First-principles data

Zr3Si2 (P4/mbm, tetragonal) by rev-vdW-DF2 → ΔH_f -0.90 eV per atom; vs measured: formation enthalpy -385 kJ/mol, or -0.798 eV/atom (298 K)
Co7Ge3 (C2/m) by r2SCAN → D_calc 9.09 g/cm³, E_hull (compound itself excluded from the hull) 75 meV per atom, E_coh per atom 4.46 eV per atom, total density of states (TDOS) at E_F 0.51 per eV per atom
HgIn4Te3 (P2/c, monoclinic) by r2SCAN → electron-phonon resistivity at 300 K 125.0 uOhm cm
YGa (Cmcm) by r2SCAN → net spin moment 0.12 Bohr magnetons per atom
cubic antiperovskite Sr3BiN by HSE06 → computed bandgap energy 0.94 eV; vs measured: band gap 0.89 eV (powder, diffuse reflectance)
HfTiN2 (P4/mmm) by r2SCAN+rVV10 → D_calc 9.96 g/cm³, E_hull (compound itself excluded from the hull) 48 meV per atom, E_coh per atom 7.27 eV per atom, total density of states (TDOS) at E_F 0.39 per eV per atom
Ta2Cr2C3 (R-3m), (10-17) surface, no spin by PBEsol → surface energy per unit area 1.97 J m⁻²
Ag4Au5Ga2 (Pbam, orthorhombic) by r2SCAN → bulk elastic modulus 118 GPa
CrSi2-type tantalum digermanide by r2SCAN with the coupling to phonons → γ (r2SCAN) 4.73 mJ/(mol K²)
Tm5Y11O24 (P1, triclinic) by r2SCAN → high-frequency dielectric constant ε_∞ (r2SCAN) 3.74
Ti2WGa (Fm-3m, cubic) by r2SCAN → ΔH_f -0.28 eV per atom
BaGa(BO3)F2 (P63/m, hexagonal) by r2SCAN → ΔH_f -3.06 eV per atom